DFT results

Q: What does r2SCAN+rVV10 give for PbAl3Te4 in R-3m?
A: The calculated electronic band gap is 0.22 eV.

Q: What does HSE06+D3 give for monoclinic ZrSe3 in P2_1/m, no. 11?
A: The calculated electronic band gap is 0.68 eV.
In the lab, it shows an optical gap of 1.25 eV (ZrSe3 type).

Task: estimate the hybrid DFT (HSE06) result for orthorhombic Rb2CoH5 in Cmcm, no. 63.
Answer: calculated electronic band gap 3.40 eV

Q: What does DD-r2SCANH with spin-orbit coupling give for Ca2Sn3O8 in C2/m?
A: The calculated electronic band gap is 5.77 eV.

Q: What does DFT (r2SCAN) give for PrMgPd2 in P4/mmm (remark: 4f levels left out)?
A: The calculated electronic band gap is 0.00 eV.

Q: What does DFT (PBE) give for tetragonal Li2SbBr4 in I4/mmm, no. 139?
A: The calculated electronic band gap is 0.00 eV.

Task: estimate the hybrid DFT (HSE06) result for cubic PbIn2S4 in Fd-3m, no. 227.
Answer: calculated electronic band gap 1.21 eV

Task: estimate the DFT (PBEsol) result for hexagonal YAl2 in P6_3/mmc, no. 194.
Answer: calculated electronic band gap 0.00 eV
When YAl2 (Fd-3m) is measured, the band gap is 0 eV (a metal, no gap).

Q: What does hybrid DFT (HSE06) give for orthorhombic LiAu3O2 in Ibam, no. 72?
A: The calculated electronic band gap is 1.34 eV.

Task: estimate the hybrid DFT (HSE06) result for cubic Na2TlAs in Fm-3m, no. 225.
Answer: calculated electronic band gap 0.44 eV

Q: What does hybrid DFT (HSE06) give for MgAl2O4 spinel in Fd-3m, no. 227?
A: The calculated electronic band gap is 7.21 eV.

Task: estimate the DD-r2SCANH with spin-orbit coupling result for Cs2MgH4 in I4/mmm.
Answer: calculated electronic band gap 5.32 eV